Simulation summary

[EAM (force field)] Co5PdNi (Cm) (remark: without LO-TO splitting): highest optical phonon frequency at Γ = 291 cm⁻¹
[MACE-MPA-0 (machine-learned potential)] Ga4HfGeSi2O14 (Cm) (remark: without LO-TO splitting): highest optical phonon frequency at Γ = 1030 cm⁻¹
[MACE-MPA-0 (machine-learned potential)] double perovskite MgBa2TeO6 (remark: without LO-TO splitting): highest optical phonon frequency at Γ = 664 cm⁻¹; vs experiment: highest zone-centre phonon 724 cm⁻¹ (powder, Raman)
[PET-OMAD-S (machine-learned potential)] WMoSi4 (Cmmm), (100) in-plane biaxial strain of +3% (remark: without LO-TO splitting): highest optical phonon frequency at Γ = 384 cm⁻¹
[PBE+D3(BJ)] zinc-blende cadmium selenide (remark: without LO-TO splitting): highest optical phonon frequency at Γ = 167 cm⁻¹; vs experiment: zone-centre TO phonon 169 cm⁻¹ (zincblende, 300 K)
[LDA] HgZnSTe (R3m), 6 GPa (remark: without LO-TO splitting): highest optical phonon frequency at Γ = 364 cm⁻¹
[SevenNet-l3i5 (machine-learned potential)] In2GaAlSb4 (Pmm2) (remark: without LO-TO splitting): highest optical phonon frequency at Γ = 263 cm⁻¹
[PBEsol] LaAlTe3 (I-4m2) (remark: without LO-TO splitting): highest optical phonon frequency at Γ = 298 cm⁻¹
[PBE] GeSiO4 (Cmmm), under +1.5% shear between [001] and [010] (remark: without LO-TO splitting): highest optical phonon frequency at Γ = 846 cm⁻¹
[PBE] hexagonal tungsten disilicide, (0001) in-plane biaxial strain of -1.5% (remark: without LO-TO splitting): highest optical phonon frequency at Γ = 426 cm⁻¹; vs experiment: WSi2 (I4/mmm): highest zone-centre phonon 450 cm⁻¹ (film, Raman scattering)
[SevenNet-0 (machine-learned potential)] Ca2LaSiP (P4mm) (remark: without LO-TO splitting): highest optical phonon frequency at Γ = 300 cm⁻¹
[PBE] InAl2P3 (P3m1), +2% strain applied along the [1-100] axis (remark: without LO-TO splitting): highest optical phonon frequency at Γ = 426 cm⁻¹
[EAM (force field)] TiMo (Cmmm), +3% uniaxial strain along [001] (remark: doubtful: it relaxed to a cell whose proportions differ from the given one's by over 8%; without LO-TO splitting): highest optical phonon frequency at Γ = 268 cm⁻¹
[SevenNet-l3i5 (machine-learned potential)] CuIn5Se8 (F-43m) (remark: without LO-TO splitting): highest optical phonon frequency at Γ = 188 cm⁻¹
[r²SCAN+rVV10] TiS2 (P-3m1) (remark: without LO-TO splitting): highest optical phonon frequency at Γ = 380 cm⁻¹
[r2SCAN] ThCN (C2/m), -1% biaxial strain in the (100) plane (remark: without LO-TO splitting): highest optical phonon frequency at Γ = 1898 cm⁻¹
[PBE] anatase-type SnO2 (I41/amd) (remark: doubtful; without LO-TO splitting): highest optical phonon frequency at Γ = 699 cm⁻¹; vs experiment: SnO2 (rutile, P42/mnm): highest zone-centre phonon 782 cm⁻¹ (single crystal, B2g, Raman active)
[Stillinger-Weber (force field)] Cd4Hg2SeTe5 (P3m1) (remark: without LO-TO splitting): highest optical phonon frequency at Γ = 232 cm⁻¹
[MACE-MPA-0 (machine-learned potential)] MnFePtNi9 (P3m1) (remark: without LO-TO splitting): highest optical phonon frequency at Γ = 266 cm⁻¹
[PET-OMAD-S (machine-learned potential)] Y2Sc4InN7 (Cm) (remark: without LO-TO splitting): highest optical phonon frequency at Γ = 616 cm⁻¹
[GFN1-xTB (tight binding)] GeSi7 (P-43m), (001) in-plane biaxial strain of -2.25%, no out-of-plane cell relaxation (remark: without LO-TO splitting): highest optical phonon frequency at Γ = 477 cm⁻¹
[MACE-MPA-0+D3(BJ) (machine-learned potential)] YTaO4 (P-4m2) (remark: without LO-TO splitting): highest optical phonon frequency at Γ = 672 cm⁻¹; vs experiment: YTaO4 (M fergusonite (monoclinic)): highest zone-centre phonon 825 cm⁻¹ (Raman-active modes only, Raman spectroscopy)
[PET-MAD-S 1.6 (machine-learned potential)] PbSiP2 (P3m1) (remark: without LO-TO splitting): highest optical phonon frequency at Γ = 506 cm⁻¹
[r2SCAN] InAlP2 (P-4m2) (remark: without LO-TO splitting): highest optical phonon frequency at Γ = 413 cm⁻¹
[SevenNet-l3i5 (machine-learned potential)] Ga6BSi2 (P-62m) (remark: without LO-TO splitting): highest optical phonon frequency at Γ = 270 cm⁻¹
[PET-OMAD-S (machine-learned potential)] Hg2SSe (Cm) (remark: without LO-TO splitting): highest optical phonon frequency at Γ = 259 cm⁻¹
[MACE-MPA-0 (machine-learned potential)] AgGaSeTe (Fmmm) (remark: without LO-TO splitting): highest optical phonon frequency at Γ = 248 cm⁻¹
[PET-OMat-S (machine-learned potential)] NbTa (Pm-3m) (remark: without LO-TO splitting): highest optical phonon frequency at Γ = 191 cm⁻¹
[PBE] SiGe (P63mc), (0001) in-plane biaxial strain of -4.5% (remark: doubtful: differences from other cells or methods may come from unequal k-meshes, smearings or other settings; without LO-TO splitting): highest optical phonon frequency at Γ = 514 cm⁻¹; vs experiment: Si0.5Ge0.5 (diamond-type random alloy, Fd-3m): highest zone-centre phonon 490 cm⁻¹ (film, 300 K, Raman scattering)
[PET-OMat-S+D3(BJ) (machine-learned potential)] diamond (carbon) (remark: without LO-TO splitting): highest optical phonon frequency at Γ = 1260 cm⁻¹; vs experiment: highest zone-centre phonon 1332 cm⁻¹ (diamond, single crystal, Raman)
[PET-OMat-S (machine-learned potential)] Cd5SeTe4 (R3m) (remark: without LO-TO splitting): highest optical phonon frequency at Γ = 172 cm⁻¹
[PET-MAD-S 1.6 (machine-learned potential)] PbSe, sheet (remark: without LO-TO splitting): highest optical phonon frequency at Γ = 172 cm⁻¹